First-principles data

- InMo3O6 (Cm): DFT (r2SCAN) volume per atom 15 Å³/atom
- CrTaO4 (chromium(III) tantalate) (I41md): r2SCAN+U volume per atom 11 Å³/atom
- PaRu3 (Pm-3m): DFT (r2SCAN) volume per atom 16 Å³/atom
- TmAl2Ge2 (P4/nmm): DFT (r2SCAN) volume per atom 20 Å³/atom
- BaSr2RhBO2N (P4/nmm): r2SCAN+rVV10 volume per atom 17 Å³/atom
- Y8AgIn7O24 (P-1): r2SCANh volume per atom 13 Å³/atom
- Sc2CO (R-3m): DFT (r2SCAN) volume per atom 12 Å³/atom
- KSrSc6Au8Ge8 (P31m): DFT (r2SCAN) volume per atom 20 Å³/atom
- SrCaBN2H (Pnma): DFT (r2SCAN) volume per atom 15 Å³/atom
- Zr2CTe (P63/mmc): DFT (r2SCAN) volume per atom 18 Å³/atom
- Li2CN2 (dilithium cyanamide) (I4/mmm): DFT (r2SCAN) volume per atom 12 Å³/atom [lab value: volume 11.78 Å³/atom (diffraction)]
- Ti4Pt2CN2 (P-3m1): DFT (r2SCAN) volume per atom 12 Å³/atom
- SrCa2Ni3 (C2/m): r2SCAN+rVV10 volume per atom 26 Å³/atom
- Rb2GdScO4 (P2/c): r2SCAN+rVV10 volume per atom 16 Å³/atom
- W3SeF16 (P1): DFT (r2SCAN) volume per atom 17 Å³/atom
- MgNi7Hf4O16 (R-3m): hybrid DFT (HSE06) volume per atom 11 Å³/atom
- HfIr5Ga2 (I4/mmm): DFT-PBEsol volume per atom 14 Å³/atom
- LaHoSiO4Te (Pbcm): DFT (r2SCAN) volume per atom 16 Å³/atom
- Ti2W7N10 (Pm): DFT (r2SCAN) volume per atom 11 Å³/atom
- Co2Ni5Ga4Sb4 (R3m): r2SCAN+rVV10 volume per atom 15 Å³/atom
- Zr3Pb2B4 (P-6m2): DFT (r2SCAN) volume per atom 15 Å³/atom
- Mg10Ni5Sc4O21 (C2/m): hybrid DFT (HSE06) volume per atom 10 Å³/atom
- Sc3Mn4Fe14In4Sn14 (Cmmm): DFT (r2SCAN) volume per atom 17 Å³/atom
- Dy15Mg2I16Cl31 (P1): optB86b-vdW volume per atom 34 Å³/atom
- Sr3SiO5 (strontium oxyorthosilicate) (Pa-3): DFT-PBEsol volume per atom 15 Å³/atom [lab value: Sr3SiO5 (P4/ncc): volume 14.44 Å³/atom (diffraction)]
- Sr3Mg4ON4 (P2/m): DFT (r2SCAN) volume per atom 15 Å³/atom
- BiIn2O3ClF2 (Pbcm): r2SCAN+rVV10 volume per atom 15 Å³/atom
- NiAg2Sn3 (P63/mmc): r2SCAN+rVV10 volume per atom 20 Å³/atom
- Tl2Ag7Zn16Al7Te32 (Cm): DFT (r2SCAN) volume per atom 30 Å³/atom
- W3SeS5 (Cm): HSE06+D3 volume per atom 17 Å³/atom
- InGa3N4 (Pmn21): DFT (r2SCAN) volume per atom 12 Å³/atom
- CuNi(CN)4 (copper(II) tetracyanonickelate) (Cmcm): r2SCAN+rVV10 volume per atom 14 Å³/atom